First-principles data

When the (110) facet of tetragonal CrW₃V₄ in P4/mmm (t_film = 10.7 Å) is calculated with DFT-HSE06, the calculated energy band gap is 0.00 eV.
When YMn2PN in Cmcm is calculated with DFT-HSE06, the calculated energy band gap is 0.00 eV.
When the (110) facet of tetragonal Pt₂Co in I4/mmm (t_film = 7.6 Å) is calculated with PBEsol+DMFT, the calculated energy band gap is 0.00 eV.
We ran DFT-r2SCAN on hexagonal PtScY in P-62m and found that its calculated energy band gap is 0.00 eV.
When a (110) thin film of RhMnTiHf (approximately 9 Å thick, with Cu on the outermost Mn sites) is calculated with HISS, the calculated energy band gap is 0.00 eV.
We ran DFT-HSE06 on Na5RuO4 in C2/m and found that its calculated energy band gap is 2.98 eV.
We ran DFT-HSE06 on the (11-20) facet of rhombohedral OsBaF₆ in R-3 (t_film = 11.2 Å) and found that its calculated energy band gap is 1.87 eV.
When CoPdGe2Si2 in R3m is calculated with DFT-HSE06, the calculated energy band gap is 0.00 eV.
When trigonal B₃P₂As in P3m1 is calculated with DFT-PBEsol, the calculated energy band gap is 0.96 eV.
When the (100) surface of Tl4InBr5 in I4/m (20.7 Å film) is calculated with r2SCAN+rVV10, the calculated energy band gap is 2.38 eV.
We ran DFT-HSE06 on tetragonal ordered Mg₀.₂Cd₀.₈O in I4/m and found that its calculated energy band gap is 1.29 eV.
We ran DFT (LDA) on a two-dimensional structure of antimony(III) selenide (Sb₂Se₃) and found that its calculated energy band gap is 0.69 eV.
We ran HSEsol on orthorhombic Ru₆Ti₅Sb in Immm and found that its calculated energy band gap is 0.00 eV.
When the (11-20) facet of rhombohedral Cd₃BeS₂Te₂ in R3m (t_film = 4.2 Å) is calculated with DFT-HSE06, the calculated energy band gap is 3.16 eV.
Experiment gives bulk Cu2GeS3 (Cc) a band gap of 1.59 eV (exciton photoluminescence). We ran DFT-HSE06 on the (100) facet of orthorhombic copper germanium sulphide (Cu₂GeS₃) in Cmc2₁ (t_film = 11.0 Å) and found that its calculated energy band gap is 1.99 eV.
We ran r2SCAN+SOC on the (110) facet of tetragonal Ru₃Nb₂Y in P4/mmm (t_film = 8.9 Å) and found that its calculated energy band gap is 0.00 eV.
We ran DFT-HSE06 on orthorhombic ordered Cd₀.₅Zn₀.₅S in Pmn2₁ and found that its calculated energy band gap is 2.56 eV.
We ran HSE12s on the (11-20) facet of trigonal In₃CuAg₄ in P3m1 (t_film = 7.7 Å) and found that its calculated energy band gap is 0.00 eV.
When orthorhombic SnNbS₃Se in Ima2 is calculated with PBEsol+DMFT, the calculated energy band gap is 0.00 eV.
When TaNb2W4Cr in C2/m is calculated with DFT-HSE06, the calculated energy band gap is 0.00 eV.
We ran HISS on the (101) facet of tetragonal CoIrTa₄ in P4/mcc (t_film = 9.8 Å) and found that its calculated energy band gap is 0.00 eV.
We ran DFT-HSE06 on tetragonal Ca₃PBr₂Cl in P4/mmm and found that its calculated energy band gap is 2.61 eV.
When the (001) facet of monoclinic Au₆La in C2/c (t_film = 8.9 Å) is calculated with DFT-HSE06, the calculated energy band gap is 0.00 eV.
When a (100) thin film of GaVHf (ca. 9 Å thick, in the ordered crystal's own setting, outermost Ga sites occupied by In) is calculated with DFT-HSE06, the calculated energy band gap is 0.00 eV.